Simulation summary

CuAuRb$_{2}$O$_{2}$ in C2/m, No. 12 by r²SCAN → average volume per atom 25 A^3/atom
Ag in C2/m, No. 12 by EAM (force field) → average volume per atom 17 A^3/atom; vs observed: Ag (Fm-3m): volume = 16.87 Å³/atom (diffraction)
CdZn2O3 in Imm2, +1.5% biaxial strain in the (100) plane by PET-OMAD-S (machine-learned potential) → average volume per atom 13 A^3/atom
VNbO4 in Cmmm, -2% biaxial strain in the (100) plane by MACE-MPA-0 (machine-learned potential) → average volume per atom 11 A^3/atom